DFT results

ordered Al0.25Ga0.75P in P-43m, No. 215 was studied in GGA-PBE, where its calculated band-gap energy equals 1.6 eV.
NbVO5(0 1 0) surface in Cm, No. 8 (9.2 Å slab) was studied in HSE03, where its calculated band-gap energy equals 2.9 eV.
InGaAlAs3(0 1 0) surface in Cm, No. 8 (4.1 Å slab) was studied in GGA-PBEsol, where its calculated band-gap energy equals 1.6 eV.
Within revPBE+D3(BJ), the (100) surface of GeSiO4 in Pmn21 (4.2 Å film) is found to have a calculated band-gap energy of 0.2 eV.
BaClBr(1 0 0) surface in P4/nmm, No. 129 (12.3 Å slab) was studied in GGA-PBE, where its calculated band-gap energy equals 4.8 eV.
Within HSE06@PBE, rutile-type SiO2(1 1 0) surface (14.8 Å slab) is found to have a calculated band-gap energy of 5.9 eV. Experimentally, bulk SiO2 (P42/mnm) has an optical gap of 8.75 eV (single crystal, 290 K, optical absorption threshold).
ordered K0.5Na2.5SbO4 in P2, No. 3 was studied in HSE06@PBE, where its calculated band-gap energy equals 4.0 eV.
Within HSE06@PBE, ordered Ga0.8Al0.2As in Imm2, No. 44 is found to have a calculated band-gap energy of 1.5 eV. Experimentally, Ga0.8Al0.2As (alloy, F-43m) has a band gap of 1.76 eV (film, low temperature, -400 mV bias, photocurrent onset).
Within PBE0@PBE, a thin (11-20)-oriented layer of GeTe (thickness of about 13 Å, with substitution of the outermost Ge by Cd) is found to have a calculated band-gap energy of 1.5 eV.
Mg2PCl(11-20) surface in P3m1, No. 156 (5.9 Å slab) was studied in HSE06@PBE, where its calculated band-gap energy equals 1.9 eV.
TiTaSi4 in Amm2 was studied in BLYP, where its calculated band-gap energy equals 0.0 eV.
The (110) surface of HfZrO4 in I41/a (3.6 Å film) was studied in HSE06@PBE, where its calculated band-gap energy equals 5.6 eV.
RuIrSi4(11-20) surface in R-3m, No. 166 (5.7 Å slab) was studied in GGA-PBEsol, where its calculated band-gap energy equals 0.0 eV.
In5GaAl2P8 in Fmm2 was studied in HSE06@PBE, where its calculated band-gap energy equals 2.1 eV.
TiGeO4(1 0 0) surface in Pmn21, No. 31 (5.8 Å slab) was studied in HSEsol, where its calculated band-gap energy equals 4.6 eV.
AlGaNP in Pmn21, No. 31 was studied in LDA, where its calculated band-gap energy equals 0.0 eV.
Within HSE06+D3(BJ), ordered LiTa0.5Nb0.5O3 in R3, No. 146 is found to have a calculated band-gap energy of 5.1 eV.
Within WC, ZrTiN2 in P4/mmm is found to have a calculated band-gap energy of 0.0 eV.
A free-standing 2D crystal of 2H-SnS2 in P-3m1, No. 164 (4 ML) was studied in HSE06@PBE, where its calculated band-gap energy equals 2.2 eV. Experimentally, SnS2 (P-3m1) has a band gap of 2.27 eV (monolayer).
Li4Mg2AuGa(11-20) surface in R3m, No. 160 (6.9 Å slab) was studied in GGA-PBE, where its calculated band-gap energy equals 0.0 eV.
HfZrNiP(0 1 0) surface in P21/m, No. 11 (5.4 Å slab) was studied in GGA-PBEsol, where its calculated band-gap energy equals 0.0 eV.
Within HSE06, Sr2CaF6 in P-3m1, No. 164 is found to have a calculated band-gap energy of 9.3 eV.
Within r2SCAN0, ScGaO3 in R32, No. 155 is found to have a calculated band-gap energy of 6.9 eV.
wurtzite BN was studied in revPBE, where its calculated band-gap energy equals 5.4 eV. As measured, BN (hexagonal, P63/mmc) has a band gap of 5.9 eV.
Ga5As2Sb3 in Imm2 was studied in WC, where its calculated band-gap energy equals 0.0 eV.
A free-standing 2D crystal of As2Se3 in C2/m, No. 12 (2 ML) was studied in HSE06, where its calculated band-gap energy equals 1.2 eV. Measurements on bulk As2Se3 (amorphous) find an optical gap of 1.7 eV (optical absorption edge).
Within PBE0@PBE, a free-standing 2D crystal of ordered Cd0.5Zn0.5Cl2 in P2/m, No. 10 (3 ML) is found to have a calculated band-gap energy of 6.0 eV.
Within HSE06@PBE, the (100) surface of Zr2SnSiO8 in I-4m2 (6.8 Å film) is found to have a calculated band-gap energy of 4.1 eV.
Within HSE06@PBE, Zn3SeTe2(1 0 0) surface in Imm2, No. 44 (4.2 Å slab) is found to have a calculated band-gap energy of 3.3 eV.
A15 V3Si was studied in SCAN, where its calculated band-gap energy equals 0.0 eV. Measurements on it find a band gap of 0 eV (a metal, no gap).
Within WC, Fe2CoNi(1 0 0) surface in Pmma, No. 51 (3.5 Å slab) is found to have a calculated band-gap energy of 0.0 eV.
The (001) surface of rock-salt NaCl in Fm-3m (14.0 Å film) was studied in HSE06@PBE, where its calculated band-gap energy equals 6.4 eV. Experimentally, bulk NaCl (NaCl structure, Fm-3m) has a band gap of 8.5 eV (approximate value).